crystal & space group & system & theory & remark & result & experiment \\
\hline
Ba$_2$Ge$_3$Si & P$\bar{6}$m2 & - & GGA-PBEsol & - & basal-plane ρλ 17.02 10⁻¹⁶ Ω m²; ρλ along the c-axis 32.05 10⁻¹⁶ Ω m²; Poisson's ratio (Voigt–Reuss–Hill average) 0.347 & - \\
WTiS$_2$Se$_2$ & P$\bar{6}$m2 & - & optB88-vdW & without LO-TO splitting & maximum zone-center phonon frequency (no LO-TO splitting) 401 cm-1 & - \\
Sn$_3$Si$_2$C$_3$ & Fmm2 & using the Ge$_3$Si$_2$C$_3$ cell parameters & r²SCAN & - & theoretical energy gap 0.00 eV & - \\
Sc4S & R-3m & at 2 GPa & HISS & - & theoretical energy gap 0.00 eV & - \\
K$_6$Au$_2$IBr$_3$ & C2 & - & GGA-PBEsol & - & static dielectric constant ε$_0$ 5.9 & - \\
ScZrRh2 & P4/mmm & - & HSE06 & - & ΔE$_f$ -1.09 eV/atom & - \\
RbAg$_2$F$_3$ & Immm & - & GGA-PBEsol & doubtful: the gap is so narrow that the bands may be crossed or inverted & theoretical lowest direct band-gap energy E$_{dir}$ 1.167 eV & - \\
α-oxygen & C2/m & pressure: 4.5 GPa & BLYP+D3 & - & net spin moment 1.00 μB/atom & - \\
zinc sulfide (ZnS) & R3m & under biaxial strain of +1.5% in the (0001) plane & rVV10 & - & theoretical energy gap 1.75 eV & unstrained ZnS (cubic, F-43m): band gap 3.68 eV (298 K) \\
Ni$_3$PdIn$_4$ & Im$\bar{3}$m & - & r²SCAN & - & lowest optical-branch frequency at the BZ center (negative for an imaginary mode) 52.27 cm-1 & - \\
TiSnPtSe$_6$ & P3m1 & (0001) plane strained biaxially by +3.6%, remaining dimensions unchanged & r²SCAN+D3(BJ) & - & average distance from each atom to its closest neighbor 2.627 Å; shortest Sn–X distance (X in the first shell) 2.718 Å; longest Sn–neighbour distance in the first coordination sphere 2.721 Å & - \\
hafnium oxide (HfO$_2$) & P4$_2$/nmc & - & TM & - & volume per atom 11.0 A^3/atom & HfO2 (P21/c): volume 11.53 Å³/atom (diffraction) \\
SnB2TiS6 & R-3 & - & GGA-PBEsol & - & elastic tensor component C$_{44}$ 23.74 GPa; Poisson's ratio (Voigt–Reuss–Hill average) 0.295; longitudinal acoustic velocity (polycrystalline average) 5.252 km/s; transverse sound velocity v$_t$ of the polycrystalline aggregate 2.832 km/s; elastic-constant Debye temperature T$_D$ 349.6 K & - \\
silver zinc tin sulfide (Ag$_2$ZnSnS$_4$) & Pc & under biaxial strain of +0.75% in the (001) plane & GGA-PBEsol & - & theoretical energy gap 0.49 eV & - \\
L12 Mn$_3$Ge & - & under biaxial strain of +1% in the (001) plane & r²SCAN & - & lowest optical-branch frequency at the BZ center (negative for an imaginary mode) 176.5 cm-1 & - \\
Zr4N2TeSe & P-6m2 & - & MACE-MPA-0 (machine-learned potential) & - & G$_{Hill}$ 78.00 GPa; aggregate Young's modulus Y (VRH) 201.2 GPa; elastic tensor component C$_{11}$ 245.0 GPa; elastic tensor component C$_{12}$ 100.8 GPa; elastic tensor component C$_{13}$ 120.4 GPa; elastic tensor component C$_{33}$ 264.9 GPa & - \\